crystal	space group	system	measured	method	calculated band gap [eV]
orthorhombic W₂Mo(010) surface	#69	film thickness 6.8 Å	-	DFT (PBE)	0.00
beta′-AuZn(110) surface	-	film thickness 6.7 Å	bulk AuZn (CsCl type, Pm-3m): band gap 0 eV (a metal, no gap)	DFT (PBE)	0.00
geikielite (MgTiO3)	R-3	(11-20) surface, 10.2 Å film	bulk MgTiO3 (R-3): band gap 3.7 eV (298 K)	PBE0	5.27
NiAl	-	film with its surfaces parallel to the (110) planes, thickness ~8 Å, Mn replacing the outermost Al atoms	-	DFT (PBE)	0.00
tetragonal NbAs₂(110) surface	#139	film thickness 9.6 Å	bulk NbAs2 (C2/m): band gap 0 eV (a metal, no gap)	r2SCAN meta-GGA	0.00
NbN	-	(10-10) film, about 10 Å thick, with Ta for the outermost Nb	-	PBE+rVV10L	0.00
TaNbC2	P4/mmm	-	-	r2SCAN+rVV10	0.00
wurtzite MgO(101̄0) surface	-	film thickness 5.7 Å	bulk MgO (rock-salt, Fm-3m): band gap 8.0 eV (approximate value)	DFT (PBE)	2.81
η-Hf3N2	R-3m	-	-	rev-vdW-DF2	0.00
AgAuRe2O8	I-4	-	-	LAK	1.41
orthorhombic Al₃PN₂(110) surface	#36	film thickness 5.0 Å	-	DFT-LDA	1.85
hexagonal Pt₂Si₃	#194	-	-	rSCAN	0.00
2H-SiC(101̄0) surface	#186	slab thickness 10.7 Å, H-passivated	bulk SiC (2H, P63mc): band gap 3.2 eV	HSE06@PBE	3.73
matlockite-type SrFBr(100) surface	#129	film thickness 10.4 Å	-	DFT (PBEsol)	4.26
monoclinic SnHfGe₂O₈	#3	-	-	DFT-LDA	2.31
monoclinic BiSbBr₆	#5	-	-	PBEsol0	3.65
rhombohedral HgInAlO₄(112̄0) surface	#160	film thickness 5.0 Å	-	DFT (PBE)	1.70
zinc-blende BeS	F-43m	-	band gap 5.5 eV	DFT-LDA	2.84
Zr3Ta2C5	R-3m	(100) surface, 8.4 Å film	-	DFT (PBE)	0.00
InAs(110) surface	-	film thickness 13.1 Å	bulk InAs (zincblende, F-43m): band gap 0.35 eV (300 K)	DFT (PBE)	0.49
rhombohedral MgZn₄SSe₄(112̄0) surface	#160	film thickness 6.1 Å	-	BLYP	2.38
hexagonal La2O2S	P-3m1	-	-	optB86b-vdW	3.00
orthorhombic SnO	#31	-	SnO (P4/nmm): band gap 0.7 eV (indirect, optical absorption)	HSE06+D3(BJ)-ATM	2.00
rhombohedral PbSnSTe(112̄0) surface	#160	film thickness 6.5 Å	-	PW91	0.37